Calculated properties

Within GGA-PBEsol, Co2NiCu3Zn3Al3 [Cmm2] is found to have a magnetic moment per atom of 0.09 μ_B/atom.

Within DFT-LDA, CuInSe2 [Pm] (at 0.5 GPa) is found to have an average volume per atom of 21.5 A^3/atom. When CuInSe2 (I-42d) at ambient pressure is measured, the volume is 24.29 Å³/atom (diffraction).

Within MACE-MPA-0 (machine-learned potential), La3Y2LuSb3As3 [Cm] is found to have a B_0 of 61 GPa.

Within SevenNet-l3i5+D3(BJ) (machine-learned potential), As2Se3 [P-3m1] is found to have a minimum optical phonon frequency ω_min at the Γ point (imaginary modes negative) of 49.71 cm^-1.

Within optB88-vdW, W3ZnCd2Al6 [Fmmm] is found to have an average volume per atom of 16.2 A^3/atom.

Within GGA-PBEsol, InGa3Sb4 [P3m1] is found to have an average volume per atom of 30.1 A^3/atom.

YLuPAsO8 [I-4m2] (lattice fixed to that of YLuVAsO8) was studied in DD-RSH-CAM, where its calculated E_gap equals 8.24 eV.

Pb7Ge4Si [P3m1] was studied in DFT-LDA, where its average volume per atom equals 31.4 A^3/atom.

Within GGA-PBEsol, GaAlAs2 [P2/m] is found to have a heat of formation of -0.17 eV/atom.

GaAlN2 [P3m1] was studied in LC-ωPBE, where its calculated lowest direct band-gap energy E_dir equals 9.648 eV.

BiSeBr [P63mc] (+1.5% biaxial strain in the (0001) plane) was studied in r2SCAN+D3(BJ), where its calculated E_gap equals 1.54 eV. Experiment gives unstrained BiSeBr (Pnma) a band gap of 1.5 eV (experimental value quoted from Springer Materials).

IrC [P63/mmc] (lattice fixed to that of IrB) was studied in GGA-PBEsol, where its DOS near E_F (about ±0.2 eV) equals 0.741 states/eV per atom.

Within SOGGA, Li5PS [P4/mmm] is found to have a C13 of 27.42 GPa, a C33 of 74.26 GPa, a C44 of 51.07 GPa, a ν (Hill average) of 0.160, a longitudinal acoustic velocity (polycrystalline average) of 7.595 km/s and a polycrystalline transverse sound velocity of 4.834 km/s.

SnCGeSi5 [Pmm2] (+6.75% shear strain between [001] and [010]) was studied in mBEEF, where its DOS near E_F (about ±0.2 eV) equals 0.062 states/eV per atom, its E_strain equals 21.15 meV per atom and its shear stress σ_s equals 5.179 GPa.

Within GGA-PBEsol, Be2Zn4S5Se [P3m1] is found to have a directional harmonic mean hole mass ⟨1/m_h*⟩⁻¹ of 0.410 mₑ, a G_VRH of 38.14 GPa, a VRH-averaged elastic modulus E of 98.74 GPa, a C11 of 129.2 GPa and a C12 of 56.32 GPa.

Bi2GeO5 [Cmc21] (under biaxial strain of +1.5% in the (100) plane) was studied in TM, where its calculated lowest direct band-gap energy E_dir equals 2.560 eV. As measured, Bi2GeO5 (orthorhombic, Cmc21) has an optical gap of 3.35 eV (powder, nanostructure, from absorption edge near 370 nm, nanosheet microflowers, UV-vis diffuse reflectance).